| compound | space group | case | method | remark | result | measured |
|---|---|---|---|---|---|---|
| Ca₂IrRh₃ | #166 | - | DFT (LDA) | - | DOS near E_F (about ±0.4 eV) 1.115 states/eV per atom | - |
| GaSF | #160 | atomically thin sheet, 4L | HISS | doubtful: the k-mesh, or the interpolation on it, may be too coarse | electron work function 3.1 eV | - |
| Au₃Cu₂In | #65 | - | MACE-MPA-0 (machine-learned potential) | - | minimum optical phonon frequency ω_min at the Γ point (imaginary modes negative) 25.20 1/cm | - |
| α-stannous sulfide | #62 | - | TM | - | theoretical max. energy gap near E_F 0.942 eV; theoretical HOMO-LUMO gap 0.942 eV | band gap = 1.05 eV (alpha-SnS, orthorhombic Pnma) |
| Mg4Sc5Au | P4/mmm | - | DFT (r2SCAN) | - | DOS near E_F (about ±0.4 eV) 0.911 states/eV per atom | - |
| Mg₂CuAs₂O₈ | #2 | (001) facet, film thickness 18.6 Å | DFT (PBEsol) | - | E_surf 0.5 J m⁻² | - |
| lithium yttrium double tungstate | #13 | - | hybrid DFT (HSE06) | - | unit-cell edge length a 4.957 Å; b-axis length 5.968 Å; lattice parameter c 10.92 Å; angle β between the conventional lattice vectors a and c 114.5 ° | a = 5.004 Å (single crystal, 300 K, single-crystal X-ray diffraction, on the paper's own axes) |
| beta-MoGe2 | I4/mmm | (100) surface, 9.9 Å film | r2SCAN+SOC | - | DOS near E_F (about ±0.2 eV) 0.566 states/eV per atom | - |
| Ag2SiTe3 | Cm | Au substituting for Ag, 1 in 12 | WC | doubtful: it includes the strain energy of another functional's geometry | ΔE_sub 0.4 eV | - |
| Rh₄SiP | #166 | selenium on the phosphorus site, sublattice concentration 1/4 | hybrid DFT (HSE06) | - | DOS near E_F (about ±0.4 eV) 0.337 states/eV per atom | - |
| Mn₅ZnGa₂ | #139 | (100) facet, film thickness 5.6 Å | DFT (PBEsol) | doubtful: the cells may be in different spin or electronic states, so their differences needn't come from the stated change | E_surf 2.1 J m⁻² | - |
| Ba₂Mg₃Zn | #166 | neutral hydrogen interstitial, 24-site supercell | hybrid DFT (HSE06) | - | DOS near E_F (about ±0.4 eV) 0.734 states/eV per atom | - |